Computed values

We ran DFT-PBEsol on Pb2ZrSnO6 (Cm, no. 8) and found that its smallest first-neighbour distance of oxygen is 2.015 Å and its maximum distance from O to its first-shell neighbors is 2.159 Å. When PrNiP4 (Pbam, no. 55) is calculated with DFT-PBE, the cell parameter a is 7.502 Å, the unit cell dimension b is 16.84 Å and the c-axis lattice parameter is 3.721 Å. We ran GW (G0W0@PBE) on GaPO4 (I-4) (on the lattice of AlPO4) and found that its computed Eg^dir is 7.869 eV. In experiments on unstrained GaPO4 (P3121), the band gap is 7.1 eV. When Si2CN4 (Aea2, no. 41) (+1.2% equibiaxial strain in (001)) is calculated with PBE0@PBE, the computed Eg^dir is 6.539 eV. When HfTiGe2 (P2_1/m, no. 11) is calculated with PET-MAD-S 1.6 (machine-learned potential), the average volume per atom is 17 Å3/atom. We ran revPBE on Hf2VWMn4 (R-3m) (remark: doubtful: it includes the strain energy of another functional's geometry) and found that its formation enthalpy is 0.0 eV per atom. When Ga2TeSe (P6_3mc, no. 186) (+1.5% equibiaxial strain in (0001)) is calculated with DFT (LDA), the average volume per atom is 27 Å3/atom. We ran DFT-PBE on BaFe2P2O8 (P-1, no. 2) ([010] axis strained uniaxially by +0.8%) (remark: doubtful: the cell's symmetry or starting geometry may have kept it from a lower structure) and found that its average volume per atom is 13 Å3/atom.